{"formula": "cubic SnN2", "sg": "Pa-3", "xc": "DFT-r2SCAN", "volume [Å³ per atom]": 11.0}
{"formula": "CaBe2(PO4)2", "sg": "P21/c", "lab value": "volume 10.93 Å³/atom (diffraction)", "xc": "DFT-r2SCAN", "volume [Å³ per atom]": 10.9}
{"formula": "C6H6ClO2PSn", "sg": "P-1", "xc": "r²SCAN+rVV10", "volume [Å³ per atom]": 12.1}
{"formula": "orthorhombic La3Rh6Bi5", "sg": "Pmmn", "xc": "DFT-r2SCAN", "volume [Å³ per atom]": 23.1}